{"formula": "trigonal Sn3TeSe5", "sg": "P31m", "xc": "PET-MAD-S 1.6 (machine-learned potential)", "VRH shear modulus G [GPa]": 11.91, "E_Hill [GPa]": 30.37, "C11 [GPa]": 90.14, "C12 [GPa]": 34.69, "C13 [GPa]": 6.53, "C33 [GPa]": 13.69}
{"formula": "tetragonal MoSiC2", "sg": "P-4m2", "case": "biaxial ε_∥ = +2%, (001) plane", "xc": "DFT (PBE)", "volume per atom [Å³/atom]": 12.1}
{"formula": "cubic NiCoAl", "sg": "F-43m", "xc": "MACE-MPA-0 (machine-learned potential)", "lowest zone-center optical phonon frequency (negative if imaginary) [cm-1]": 190.8}
{"formula": "tetragonal ordered Li0.8Na0.2F", "sg": "I4/mmm", "case": "sheared by +1.12% between the [001] and [100] axes", "xc": "HSE06+D3(BJ)", "calculated bandgap energy [eV]": 10.24}
{"formula": "trigonal Zn6S2Se3Te", "sg": "P3m1", "xc": "MACE-MPA-0 (machine-learned potential)", "E_f [eV atom⁻¹]": -0.68}
{"formula": "MoCo2", "sg": "Fd-3m", "xc": "DFT (PBEsol)", "magnetic moment [Bohr magnetons per atom]": 0.38}
{"formula": "tetragonal indium orthoniobate (InNbO4)", "sg": "P-4m2", "xc": "DFT (PBEsol)", "mass per unit volume [g/cc]": 6.744, "mean nearest-neighbour distance [Å]": 2.018, "cell length a [Å]": 3.504, "lattice parameter c [Å]": 5.450, "average nearest-neighbor distance at the 4-coordinate In site [Å]": 2.085}
{"formula": "wurtzite indium(III) antimonide", "sg": "P6_3mc", "case": "biaxial ε_∥ = +2%, (11-20) plane", "xc": "PET-OMat-S (machine-learned potential)", "remark": "without LO-TO splitting", "highest phonon wavenumber at q = 0 (without LO–TO splitting) [cm-1]": 158, "measured": "unstrained InSb (zinc blende, F-43m): highest zone-centre phonon = 180 cm⁻¹ (Raman spectroscopy)"}
{"formula": "hexagonal ordered InSe0.5S0.5", "sg": "P-6m2", "xc": "PBE+D3(BJ)", "bulk modulus B_0 [GPa]": 28}
{"formula": "trigonal IrCu2", "sg": "P-3m1", "xc": "DFT (r2SCAN)", "volume per atom [Å³/atom]": 12.7}
{"formula": "zinc(II) selenide (ZnSe)", "xc": "DFT (PBEsol)", "remark": "without LO-TO splitting", "highest phonon wavenumber at q = 0 (without LO–TO splitting) [cm-1]": 210, "measured": "highest zone-centre phonon = 205 cm⁻¹ (zinc blende, powder, 300 K, Raman scattering)"}
{"formula": "monoclinic Ga2Al2PAs3", "sg": "Cm", "case": "uniaxial [100] strain of +2%", "xc": "DFT (PBE)", "hole eff. mass (directional harmonic avg.) [m0]": 0.183}
{"formula": "trigonal Mg3S2Te", "sg": "P3m1", "xc": "DFT (PBE)", "bulk modulus B_0 [GPa]": 45}
{"formula": "tetragonal ordered Ba0.5Ca0.5F2", "sg": "P4/mmm", "case": "biaxial ε_∥ = +1%, (001) plane", "xc": "DFT (LDA)", "energy difference ΔE with respect to the unstrained lattice [meV atom⁻¹]": 1.334, "mean in-plane stress σ_∥ (positive = tensile) [GPa]": 1.382}
{"formula": "LiScIr4O8", "sg": "F-43m", "xc": "DFT (PBE)", "mass per unit volume [g/cc]": 9.332, "mean nearest-neighbour distance [Å]": 2.066, "cell length a [Å]": 8.773, "average nearest-neighbor distance at the 4-coordinate Sc site [Å]": 2.067}
{"formula": "monoclinic GaAl3AsSb3", "sg": "Cm", "case": "biaxial ε_∥ = +2%, (100) plane", "xc": "GW (G0W0 from PBE)", "calculated bandgap energy [eV]": 0.67}
{"formula": "rhombohedral NbBPb2", "sg": "R3m", "xc": "DFT (PBEsol)", "E_f [eV atom⁻¹]": 0.31}
{"formula": "Cr3Os", "sg": "Pm-3n", "xc": "DFT (PBE)", "calculated bandgap energy [eV]": 0.00, "measured": "band gap = 0 eV (A15, a metal, no gap)"}
{"formula": "orthorhombic Pd5Co3Ni2", "sg": "Cmmm", "xc": "EAM (force field)", "VRH shear modulus G [GPa]": 57.38, "E_Hill [GPa]": 155.3}
{"formula": "monoclinic arsenic(III) telluride (As2Te3)", "sg": "C2/m", "case": "uniaxial [100] strain of +1.6%", "xc": "PET-OMat-S+D3(BJ) (machine-learned potential)", "lowest zone-center optical phonon frequency (negative if imaginary) [cm-1]": 51.48}
{"formula": "Ta4AlC3", "sg": "P63/mmc", "case": "-1.2% biaxial strain in the (0001) plane", "xc": "CHGNet 0.3.0 (machine-learned potential)", "volume per atom [Å³/atom]": 12.8, "measured": "unstrained Ta4AlC3 (P63/mmc): volume = 12.64 Å³/atom (293 K, diffraction)"}
{"formula": "E-phase TiNiSi", "case": "biaxial ε_∥ = -1%, (001) plane", "xc": "PET-OMAD-S (machine-learned potential)", "volume per atom [Å³/atom]": 12.6, "measured": "unstrained TiNiSi (Pnma): volume = 13.19 Å³/atom (diffraction)"}
{"formula": "rhombohedral ordered Sn0.125Ge0.25Si0.625", "sg": "R3m", "xc": "DFT (LDA)", "remark": "doubtful: the gap is so narrow that the bands may be crossed or inverted", "calculated minimum direct band gap [eV]": 0.527}
{"formula": "B3Al5N8", "sg": "Cm", "xc": "PET-OMat-S (machine-learned potential)", "E_f [eV atom⁻¹]": -1.11}